Computed values

Compound, Symmetry, Case, Theory, Remark, Result, lab value
sulvanite-type copper vanadium selenide, -, Cmm2 symmetry before relaxation, HSE12s, -, theoretical direct band gap 2.011 eV, -
Mg2Cd8S6TeSe3, #6, 6 GPa, rev-vdW-DF2, -, theoretical direct band gap 0.843 eV, -
Mg3Zn4S5Se2, #160, -, HSE06, -, theoretical direct band gap 3.041 eV, -
PbZnTe2, #160, ε_biax = -2% in the (0001) plane, SG4, -, theoretical direct band gap 1.007 eV, -
nitrous oxide, #62, shear strain of +3.38% between the [001] and [100] directions, DD-r2SCANH, -, theoretical direct band gap 11.01 eV, -
barium fluoride, #129, under uniaxial strain of -0.5% in the [110] direction, r2SCAN, -, theoretical direct band gap 7.055 eV, unstrained BaF2 (Fm-3m): smallest direct gap = 11.0 eV (far-UV reflectance)
Pb2Cd4Se3Te3, #8, -, r2SCAN-L, -, theoretical direct band gap 1.278 eV, -
BaSrPb, #129, using the BaCaPb cell parameters, HISS, -, theoretical direct band gap 0.395 eV; Voigt–Reuss–Hill shear modulus 16.16 GPa; VRH Young's modulus 41.54 GPa; single-crystal elastic constant C11 56.81 GPa; single-crystal elastic constant C12 11.49 GPa; single-crystal elastic constant C13 24.46 GPa, -
strontium gallate, #62, using the CaGa2O4 cell parameters, MN12-SX, -, theoretical direct band gap 5.556 eV, -
carbon dioxide, #182, -, HSE06, -, theoretical direct band gap 8.010 eV, -
PbSiTeO6, #188, -, PBEsol, -, theoretical direct band gap 2.435 eV, -
MnGeO2, #36, ε_biax = -2% in the (010) plane, HSE06, -, theoretical direct band gap 2.752 eV; maximum local spin moment 4.460 μB, -
GeSi2, #164, ε_biax = -2.4% in the (0001) plane, r2SCAN0, -, theoretical direct band gap 2.478 eV, -
LuHBrI, #164, -, r2SCANh, -, theoretical direct band gap 4.440 eV, -
ordered GaAs0.2Sb0.8, #82, ε_biax = -0.75% in the (110) plane, HSE06, -, theoretical direct band gap 0.852 eV; strain energy 1.320 meV atom⁻¹; mean in-plane normal stress in the tension-positive convention -0.906 GPa, "unstrained GaAs0.2Sb0.8 (alloy, F-43m): band gap = 0.68 eV (polycrystal, 300 K, optical)"
KF2H, R-3m, -, r2SCAN, -, theoretical direct band gap 7.507 eV, -
In2Al5P6As, #160, -, PBEsol, -, theoretical direct band gap 1.805 eV, -
BaLaS2Cl, #129, -, WC, doubtful: the gap is so narrow that the bands may be crossed or inverted, theoretical direct band gap 0.300 eV, -
alpha-carbon tetrafluoride, #15, 4 GPa, DD-r2SCANH, -, theoretical direct band gap 17.51 eV, -
C10H7Bi3, #2, using the C10H7Sb3 cell parameters, rVV10, -, theoretical direct band gap 0.535 eV, -
PbCd3S4, #6, "+2.25% equibiaxial strain in (001), other strain components zero", LAK, -, theoretical direct band gap 2.120 eV, -
RbNaPo, #129, -, r2SCAN+SOC, -, theoretical direct band gap 1.200 eV, -
C4Cl3CoO4Ge, #146, -, HSE06+D3, -, theoretical direct band gap 4.702 eV, -
BaSb2O6, P-31m, on the lattice of PbSb2O6, mBJ, -, theoretical direct band gap 4.790 eV, -
Sr2MoCdO6, #225, using the Sr2UCdO6 cell parameters, M06-HF, -, theoretical direct band gap 10.37 eV, -
CsAgSe, #63, -, HLE17, -, theoretical direct band gap 2.682 eV, -
ordered W0.5Mo0.5S2, -, freestanding sheet, LDA, -, theoretical direct band gap 1.709 eV, -
CsRbO2, C2/c, -, LAK, -, theoretical direct band gap 2.249 eV, -
SrSO, #44, using the CaSO cell parameters, HSE06, -, theoretical direct band gap 2.826 eV, -
SbPOCl8, #62, 0.5 GPa, N12-SX, -, theoretical direct band gap 3.336 eV, -
α-germanium selenide, -, under uniaxial strain of -1.5% in the [010] direction, GW (G0W0 from r2SCAN), -, theoretical direct band gap 1.246 eV, "unstrained GeSe (Pnma): smallest direct gap = 1.15 eV (single crystal, room-temperature absorption)"
Ag5FCl4, #139, -, B3LYP, -, theoretical direct band gap 2.968 eV, -